Simulation summary

LDA run on AgAl in R-3m, No. 166, (11-20) facet, film 7.4 angstroms in thickness finished: workfunction = 4.60 eV
PBE run on C2TiW in P-6m2, No. 187, (11-20) facet, film 5.4 angstroms in thickness finished: workfunction = 4.34 eV
PBE+D3(BJ) run on BiTaSe4 in P2/m, sheet, 2 layers (remark: doubtful) finished: workfunction = 5.35 eV
PBEsol run on Al2Cd, (100) thin film, thickness ≈ 7 Å, indexed as {110} in the underlying cubic cell, Li substituted for the outermost Cd finished: workfunction = 3.76 eV
LDA run on LiZn, (111) thin film, ≈14-Å-thick layer finished: workfunction = 4.24 eV
PBEsol run on Co2NiSi6 in I4/mmm, No. 139, (100) facet, film 7.5 angstroms in thickness finished: workfunction = 5.08 eV
r2SCAN run on Ni2GeSi, (100) film, about 9 Å thick, with V for the outermost Ge finished: workfunction = 4.06 eV
PBE run on palladium, (111) facet, film 4.5 angstroms in thickness finished: workfunction = 5.25 eV; vs experiment: work function 5.9 eV ((111) face)
PBEsol run on columbium, (111) facet, film 4.7 angstroms in thickness finished: workfunction = 3.76 eV; vs experiment: work function 4.36 eV (bcc, single crystal, (111) face)
revPBE run on MoPb2 in P6422, No. 181, (0001) facet, film 10.1 angstroms in thickness finished: workfunction = 3.26 eV
PBE run on CdIn3 in P63/mmc, No. 194, (0001) facet, film 8.1 angstroms in thickness finished: workfunction = 3.90 eV
PBEsol run on Co2FeP2W in Pmn21, No. 31, (100) facet, film 5.4 angstroms in thickness finished: workfunction = 4.87 eV
LDA run on CoNi2Si6 in I4/mmm, No. 139, (100) facet, film 7.6 angstroms in thickness finished: workfunction = 5.12 eV
vdW-DF-cx run on BiGeTe2 in R-3m, No. 166, (11-20) facet, film 8.3 angstroms in thickness finished: workfunction = 4.26 eV
LDA run on PtNi3 in C2/c, (001) surface, 5.5 Å film finished: workfunction = 5.24 eV
vdW-DF-C09 run on Bi2In2Ni3 in C2/m, No. 12, (001) facet, film 15.4 angstroms in thickness finished: workfunction = 4.12 eV
r2SCAN+SOC run on tetragonal tungsten silicide, (001) facet, film 15.6 angstroms in thickness finished: workfunction = 4.63 eV; vs experiment: WSi2 (I4/mmm): work function 4.62 eV
PBE run on NiRuSi4 in P4/mmm, No. 123, (101) facet, film 12.8 angstroms in thickness finished: workfunction = 4.96 eV
LDA run on hcp Ru in P63/mmc, (0001) surface, 4.3 Å film finished: workfunction = 5.10 eV; vs experiment: work function 5.4 eV (hcp, single crystal, (0001) face)
PBEsol run on AuMg3 in P63/mmc, No. 194, (0001) facet, film 8.5 angstroms in thickness finished: workfunction = 3.32 eV
PBE run on Mo2PdPt3 in Pmm2, No. 25, (110) facet, film 9.0 angstroms in thickness finished: workfunction = 5.03 eV
WC run on Fe4Se3S, sheet (remark: doubtful) finished: workfunction = 4.38 eV
vdW-DF run on vanadium(IV) selenide in P-3m1, No. 164, ultrathin sheet, 1-layer slab finished: workfunction = 5.02 eV; vs experiment: VSe2 (P-3m1): work function 5 eV (film, 1 layer, 300 K, synchrotron photoemission)
rVV10 run on IrPd3 in P-3m1, No. 164, (10-10) facet, film 9.4 angstroms in thickness finished: workfunction = 5.50 eV